P2 S8 Zn3 in P-4n2, #118; MS2; volume per atom: 21.4 Å³/atom; vs observed: volume 21.31 Å³/atom (diffraction)
Li2 Mo1 O6 Te1 in P2<sub>1</sub>/c, #14, structure from r2SCAN relaxation; r2SCANh; theoretical lowest direct bandgap: 4.19 eV